Computed values

YNi4Zn8 (C2/m, monoclinic), Pd_Ni, site fraction 1/8; DFT (r2SCAN); substitution energy E_sub -0.5 eV
TaNbMo2 (Cmm2, orthorhombic); DFT (r2SCAN); formation energy -0.1 eV atom⁻¹
RbO8 (P4/mmm, tetragonal), neutral Li_i, 36-atom host supercell, Rb-rich regime; PET-OMAD-S (machine-learned potential) (remark: doubtful: it includes the strain energy of another functional's geometry); ΔE_f -2.2 eV
FePtCu (Imm2, orthorhombic), neutral V_Cu, 27-site supercell; DFT (PBEsol); mean density of states in a window of roughly ±0.4 eV centred on E_F 0.641 states/eV per atom; spin polarisation near the Fermi level -44.59 %; net μ_spin per cell 29.33 Bohr magnetons; max. atomic spin moment m_s 2.972 Bohr magnetons
ferroelectric lithium metaniobate (R3c, rhombohedral), Cd_Nb, site fraction 1/8; RS-DDH; theoretical largest E_g near the Fermi energy 2.537 eV; theoretical energy of the lowest unoccupied state relative to the highest occupied state 2.537 eV; net μ_spin per cell 3 Bohr magnetons; max. atomic spin moment m_s 0.802 Bohr magnetons [experiment: undoped LiNbO3 (R3c): band gap 4.0 eV (approximate value)]
Si5C (Cmc21, orthorhombic), N_C, site fraction 1/6; OFR2; mean density of states in a window of roughly ±0.4 eV centred on E_F 0.111 states/eV per atom
TaNb2Mn3 (P4/mmm, tetragonal), (110) slab, 8.6 Å thick film; DFT (r2SCAN); surface formation energy 2.5 J/m2
MgZnSe2 (Pmn21), (100) surface, 6.1 Å film; HLE17; electron affinity χ 4.1 eV
TiV2NbO8 (Pm, monoclinic); AM05; mean density of states in a window of roughly ±0.4 eV centred on E_F 0.404 states/eV per atom; spin polarisation near the Fermi level 75.12 %; max. atomic spin moment m_s 0.895 Bohr magnetons
Ti2Ru3Al (P4/mmm), (110) surface, 8.6 Å film; MACE-MPA-0 (machine-learned potential); surface formation energy 2.4 J/m2
zinc dioxide (Pa-3, cubic); M05; theoretical largest E_g near the Fermi energy 5.686 eV; theoretical energy of the lowest unoccupied state relative to the highest occupied state 5.686 eV [experiment: ZnO2 (Pa-3): band gap 4.6 eV (nanostructure, optical absorption)]
Pd8Al7Ir (P1), middle pair; hybrid DFT (HSE06); mean density of states in a window of roughly ±0.4 eV centred on E_F 0.307 states/eV per atom
Ba3Pd4Zn4 (I-43m, cubic), (100) slab, 7.9 Å thick film; optB88-vdW; mean density of states in a window of roughly ±0.2 eV centred on E_F 0.479 states/eV per atom
YScAuAg (P4mm); DFT (PBEsol); mean density of states in a window of roughly ±0.2 eV centred on E_F 0.741 states/eV per atom; average band velocity magnitude at E_F 4.284 10⁵ m/s; Voigt–Reuss–Hill shear modulus 36.12 GPa; Hill-averaged Young's modulus 95.98 GPa; c11 132.0 GPa; c12 68.31 GPa
ScPS4, Sn substituting for Sc in a sheet, 1 in 6; DFT (LDA) (remark: doubtful); valence band maximum below the vacuum level 5.8 eV
TaNbCu2Al2 (Amm2), neutral Cu-on-Al antisite (next to 2 Al, 4 Cu, 3 Nb and 3 Ta), 36-atom cell, from the pure elements; hybrid DFT (HSE06) (remark: doubtful: it includes the strain energy of another functional's geometry); ΔE_f 1.5 eV
Sn3GeSi2N8 (R3m), As substituting for N (next to 2 Si and 2 Sn), 1 in 16; optB88-vdW; theoretical energy of the lowest unoccupied state relative to the highest occupied state 0.000 eV
YCu3Al2 (P6/mmm), neutral Cu vacancy, 36-atom cell, from the pure elements; r²SCAN+SOC (remark: doubtful: it includes the strain energy of another functional's geometry); ΔE_f 1.6 eV
MnCuGa (P-62m, hexagonal); DFT (PBEsol); v_t (polycrystal) 2.924 km/s; θ_D from the mean sound velocity 415.4 K
Tl5BiTe4 (C2/m), (110) surface, 8.8 Å film; hybrid DFT (HSE06); mean NN distance 3.082 Å; slab thickness between the outermost nuclei 8.144 Å; shortest interatomic distance 2.875 Å
Mn2TiS4 (Cm), (010) surface, 4.8 Å film; DFT (LDA); net spin moment 0.5 Bohr magnetons per atom
HfZr2TiSe8 (C2/m, monoclinic); BEEF-vdW (remark: doubtful: it includes the strain energy of another functional's geometry); formation energy -1.3 eV atom⁻¹
In4Al2P3Sb2As (R3, rhombohedral); hybrid DFT (HSE06); theoretical band gap 0.5 eV
CdI2-type hafnium(IV) sulfide, Au_Hf, site fraction 1/9; r²SCAN+rVV10; unit cell dimension a 3.617 Å; c-axis length 5.893 Å; avg. dopant–NN distance (6 neighbors) 2.533 Å; change in cell volume per atom -0.281 %